| Compound | Symmetry | Theory | Remark | Formation energy [eV per atom] | experiment |
|---|---|---|---|---|---|
| NaBa₂SbO | P4/mmm | PBEsol+D3 | doubtful: it includes the strain energy of another functional's geometry | -1.7 | - |
| PtAg | P3̄m1 | HSE06 | doubtful: it includes the strain energy of another functional's geometry | 0.0 | - |
| PtNO₂F₆ | Cmmm | LDA | doubtful: it includes the strain energy of another functional's geometry | -1.2 | - |
| In₃WTe₂ | I4/mmm | PBEsol | - | 0.5 | - |
| CaAuSb | P6₃mc | PBEsol | - | -0.8 | - |
| Y₂H₂O₂SeS | Pm | r²SCAN+D3(BJ)-ATM | doubtful: it includes the strain energy of another functional's geometry | -2.2 | - |
| ReMo2Se2Te4 | P-6m2 | optB88-vdW | doubtful: it includes the strain energy of another functional's geometry | -0.1 | - |
| In₂Ga₂AlP₅ | R3m | BEEF-vdW | - | -0.4 | - |
| AlWN₃ | Ama2 | r²SCAN+rVV10 | doubtful: it includes the strain energy of another functional's geometry | -0.7 | - |
| Y2PdGe | Amm2 | PBEsol | - | -0.9 | - |
| WTiSi3C5 | P3m1 | SevenNet-l3i5 (machine-learned potential) | - | 0.0 | - |
| Na2SnO3 | C2/c | PBEsol | - | -1.7 | Na2SnO3 (phase not stated): formation enthalpy = -276 kcal/mol, or -1.99 eV/atom (298 K) |
| TiPdGe | F-43m | r2SCAN | - | -0.7 | - |
| TiIr | Cmcm | AM05 | - | -0.8 | - |
| AgIn₃ | P4/mmm | PET-OMat-S (machine-learned potential) | - | 0.0 | - |
| ZrPtS3Te | P3m1 | HSE06+D3(BJ) | - | -1.1 | - |
| MnZn3Se4 | P-42m | r2SCAN | - | -0.9 | - |
| CaAl3Ge | Cm | vdW-DF-cx | doubtful: it includes the strain energy of another functional's geometry | -0.3 | - |
| C15 ZrCo₂ | - | MACE-MPA-0 (machine-learned potential) | - | -0.3 | formation enthalpy = -107 kJ/mol (298 K, direct synthesis calorimetry) |
| RbPF6 | C2/m | HSE06 | doubtful: it includes the strain energy of another functional's geometry | -2.9 | - |
| YIrAl4Si2 | P4/mmm | r2SCAN | - | -0.6 | - |
| KCdCl₂Br | P4/mmm | HSE06 | - | -1.5 | - |
| CuAg | P4/nmm | PBEsol | - | 0.1 | - |
| Sn4S7Te | Pm | r²SCAN+D3(BJ) | - | -0.5 | - |
| WSi | P2₁3 | RPA@r²SCAN | - | -0.1 | - |
| Cd₂Sn₂AsP₂Sb | C2 | PBEsol | - | 0.0 | - |
| Y₂Ir₆B | Fm3̄m | optB86b-vdW | doubtful: it includes the strain energy of another functional's geometry | -0.7 | - |
| ScInSb₂Se₆ | Pm | HSE06+D3(BJ) | - | -0.8 | - |
| TaNbAs₂P₂ | P1̄ | PBEsol | - | -0.7 | - |
| YRuAl | P-62m | HSE06 | - | -0.6 | - |
| BaNbBiO₆ | P312 | HSE06 | - | -2.1 | - |
| BeZn₃TeS₃ | R3m | r²SCAN+D4 | - | -0.9 | - |